[r2SCAN+D4] LuRh2 Laves phase: average volume per atom = 16.8 Å³ per atom; vs lab value: volume = 16.58 Å³/atom (diffraction)
[DFT (r2SCAN)] thallium selenide iodide (Tl6SeI4) (No. 128): average volume per atom = 39.0 Å³ per atom; vs lab value: volume = 37.04 Å³/atom (diffraction)
[r2SCAN, harmonic] monoclinic potassium lutetium double tungstate (remark: without LO-TO splitting): highest phonon wavenumber at q = 0 (without LO–TO splitting) = 941 cm⁻¹
[DFT (PBEsol)] zinc-blende cadmium monosulfide (No. 216): polycrystalline shear modulus G = 17.6 GPa, isotropic modulus of elasticity E = 48.3 GPa, isotropic Poisson's ratio = 0.369, elastic tensor component C11 = 74.4 GPa, elastic tensor component C12 = 54.9 GPa, elastic tensor component C13 = 54.9 GPa; vs lab value: CdS (P63mc): shear modulus = 15 GPa, Young's modulus = 45 GPa; CdS (hexagonal, P63mc): Poisson's ratio = 0.38 (293 K, polycrystal average from single-crystal data)